Compound; Space group; Case; Functional; Remark; Result; expt.
Sr5Al; R32; -; PBEsol; -; cell volume per atom 42.6 Å^3/atom; -
Ti2N; P-3m1; -; PBEsol; -; "N(E) within ~0.2 eV of EF 1.075 states/eV per atom; Fermi velocity averaged over the Fermi surface 2.124 10⁵ m/s"; -
MgSiO3 post-perovskite; -; [010] axis strained uniaxially by -2%; SCAN+rVV10; -; cell volume per atom 7.9 Å^3/atom; unstrained MgSiO3 (Pbca): volume 10.39 Å³/atom (diffraction)
InAlS3; Cmc2_1; -; HSE06+D3(BJ); -; "calculated minimum direct energy gap 3.208 eV; directionally averaged hole effective mass (harmonic mean) 0.769 m_0; Hill-averaged shear modulus GH 21.01 GPa; aggregate Young's modulus Y (VRH) 54.83 GPa; νH 0.305"; -
AgNi7; P4/mmm; at the lattice parameters of AgCu7; HSE12s; -; net magnetic moment μ 0.91 μ_B/atom; -
Ge3Si11; I-4m2; -; r2SCAN; doubtful; CBM effective mass 0.28 m_0; -
PtSnS; Pca21; -; LAK; doubtful: it includes the strain energy of another functional's geometry; ΔHf -0.63 eV per atom; -
YSc2InN4; P4/mmm; -; PET-MAD-S 1.6 (machine-learned potential); without LO-TO splitting; ω_max(Γ) 525 1/cm; -
W3Co; Pm-3n; -; r2SCAN+rVV10; -; net magnetic moment μ 0.57 μ_B/atom; -
HgMoO4; C2/c; -; HSE06; -; "lattice parameter a 11.17 Å; b 6.295 Å; lattice parameter c 5.167 Å; density ρ 7.041 g cm⁻³; nearest-neighbor distance averaged over all atoms 1.831 Å; β angle of the conventional unit cell 110.6 degrees"; a = 11.282, b = 6.055, c = 5.154 Å (structure determination, on the paper's own axes)
CuAuAl2O4; P-6m2; 1/1 SL; GAM; -; low-frequency dielectric constant 10.8; -
HfV3Ga2N2; P3m1; -; HSE06; -; calculated bandgap energy 0.00 eV; -
CaCdVO4; Cm; -; r2SCAN; -; net magnetic moment μ 0.14 μ_B/atom; -
FrNa2AsS4; I-42m; biaxial ε∥ = +1.5%, (100) plane; SCAN; -; cell volume per atom 29.3 Å^3/atom; -
BaPbF6; R-3m; -; HSE06; -; calculated minimum direct energy gap 5.431 eV; -
TiRuRhSn; F-43m; -; PET-MAD-S 1.6 (machine-learned potential); -; ΔHf -0.68 eV per atom; -
Rb4HClBr2; P2/m; -; HSE06; -; avg. NN distance at the Rb site (6 neighbors) 3.357 Å; -
Sr2TlInBr6; R3; -; MACE-MPA-0 (machine-learned potential); -; "elastic stiffness coefficient c44 7.72 GPa; νH 0.351; aggregate compressional wave velocity VP 2.436 km/s; polycrystalline shear wave velocity 1.166 km/s; elastic Debye temperature θD 113.7 K"; -
Cs3RbAu2HCl; Pm; -; HISS; -; calculated bandgap energy 3.08 eV; -
AgAuGa2Se4; I-4; -; PET-OMat-S (machine-learned potential); -; cell volume per atom 25.7 Å^3/atom; -
In4C3; R-3m; -; r2SCAN; -; "density ρ 6.928 g cm⁻³; nearest-neighbor distance averaged over all atoms 2.234 Å; lattice parameter a 3.746 Å; lattice parameter c 29.30 Å; d_avg (In site to first-shell neighbours) 2.295 Å"; -
Cu3VS3Se; R3m; -; MACE-MPA-0 (machine-learned potential); -; bulk elastic modulus 41 GPa; -
LaCoZn; P-6m2; -; r2SCAN; doubtful: a missing or small moment may come from starting with too little spin, or none; ΔHf -0.01 eV per atom; -
Na2AlGaSe4; I-4; -; LDA; doubtful: it includes the strain energy of another functional's geometry; ΔE_mix vs. I-42d NaAlSe2 and I-42d NaGaSe2 0.588 meV per atom; -